DFT results

Rb5Gd2Sc3O10 (C2/m)
functional: an estimate of Ce³⁺'s light (r²SCAN+U ΔSCF and a learned potential's force constants)
estimated ΔE_Stokes(Ce³⁺): 0.33 eV
estimated spectral width of each of the two luminescence bands of trivalent cerium at room temperature: 255 meV

LiYGaPN4 (No. 82)
functional: an estimate of Ce³⁺'s light (PBEsol ΔSCF and a learned potential's force constants)
estimated ΔE_Stokes(Ce³⁺): 0.15 eV
estimated spectral width of each of the two luminescence bands of trivalent cerium at room temperature: 161 meV

BaLuGaSe4 (No. 62)
functional: an estimate of Ce³⁺'s light (r²SCAN+U ΔSCF and a learned potential's force constants)
estimated ΔE_Stokes(Ce³⁺): 0.20 eV
estimated spectral width of each of the two luminescence bands of trivalent cerium at room temperature: 173 meV

Cs8K4La4H3F21 (No. 2)
functional: an estimate of Ce³⁺'s light (r²SCAN+U ΔSCF and a learned potential's force constants)
estimated ΔE_Stokes(Ce³⁺): 0.26 eV
estimated spectral width of each of the two luminescence bands of trivalent cerium at room temperature: 314 meV

LiBaMgGaSiN4 (No. 82)
functional: an estimate of Ce³⁺'s light (r²SCAN+U ΔSCF and a learned potential's force constants)
estimated ΔE_Stokes(Ce³⁺): 0.10 eV
estimated spectral width of each of the two luminescence bands of trivalent cerium at room temperature: 136 meV

NaLa2Al3Hf2O12 (I41/acd)
functional: an estimate of Ce³⁺'s light (r²SCAN+U ΔSCF and a learned potential's force constants)
estimated ΔE_Stokes(Ce³⁺): 0.29 eV
estimated spectral width of each of the two luminescence bands of trivalent cerium at room temperature: 230 meV

Sr2Ca3Si2N6 (C2/c)
functional: an estimate of Ce³⁺'s light (r²SCAN+U ΔSCF and a learned potential's force constants)
estimated ΔE_Stokes(Ce³⁺): 0.63 eV
estimated spectral width of each of the two luminescence bands of trivalent cerium at room temperature: 332 meV

Li16BaLa7Al7SiO32 (No. 82)
functional: an estimate of Ce³⁺'s light (PBEsol ΔSCF and a learned potential's force constants)
estimated ΔE_Stokes(Ce³⁺): 0.20 eV
estimated spectral width of each of the two luminescence bands of trivalent cerium at room temperature: 186 meV

BaSrCaH4Cl2 (I4mm)
functional: an estimate of Ce³⁺'s light (r²SCAN+U ΔSCF and a learned potential's force constants)
estimated ΔE_Stokes(Ce³⁺): 0.45 eV
estimated spectral width of each of the two luminescence bands of trivalent cerium at room temperature: 362 meV

BaHfSi3O9 (P-6c2)
functional: an estimate of Ce³⁺'s light (PBEsol ΔSCF and a learned potential's force constants)
estimated ΔE_Stokes(Ce³⁺): 0.31 eV
estimated spectral width of each of the two luminescence bands of trivalent cerium at room temperature: 227 meV

Rb2Y3BO4N2 (No. 166)
functional: an estimate of Ce³⁺'s light (r²SCAN+U ΔSCF and a learned potential's force constants)
estimated ΔE_Stokes(Ce³⁺): 0.33 eV
estimated spectral width of each of the two luminescence bands of trivalent cerium at room temperature: 246 meV

SrCaW2O8 (C2/m)
functional: an estimate of Ce³⁺'s light (r²SCAN+U ΔSCF and a learned potential's force constants)
estimated ΔE_Stokes(Ce³⁺): 0.39 eV
estimated spectral width of each of the two luminescence bands of trivalent cerium at room temperature: 260 meV